Calculated properties

compound  space group  measured  theory  result
hexagonal MgNi₃B₂  P6₂22, no. 180  -  DFT (PBEsol)  mass density 6.29 g cm⁻³; total DOS at the Fermi energy 0.24 per eV per atom
orthorhombic BaTiO₃  -  volume 12.85 Å³/atom (diffraction)  r2SCAN+rVV10  atomic volume 12.8 Å3/atom
tetragonal AgCd₂InSe₄  P-42c, no. 112  -  HSE06 hybrid DFT  calculated smallest direct gap 1.11 eV
monoclinic Dy₂Al₃Si₂  C2/m, no. 12  volume 18.85 Å³/atom (diffraction)  r2SCAN meta-GGA  atomic volume 18.9 Å3/atom
tetragonal LuRh₄B₄  P4₂/nmc, no. 137  LuRh4B4 (Ccce): volume 11.36 Å³/atom (diffraction)  DFT (PBE)  atomic volume 11.6 Å3/atom
monoclinic VMnB₂  Cc, no. 9  -  r2SCAN meta-GGA  atomic volume 8.7 Å3/atom
cubic Ca₂ZnH₆  Fm-3m, no. 225  -  r2SCAN meta-GGA  heat of formation -0.38 eV atom⁻¹
tetragonal Ca₂VO₄  I4₁/acd, no. 142  -  r2SCAN+U  atomic volume 11.9 Å3/atom